First-principles data

- OsCd8Hg3Se12 (P1, #1): r2SCAN+rVV10 formation energy -0.41 eV/atom
- Sr2CoMoO6 (C2/m): r2SCAN+U formation energy -2.50 eV/atom [measured: Sr2CoMoO6 (I4/m): formation enthalpy = -2423 kJ/mol (powder, 298.15 K, drop solution calorimetry)]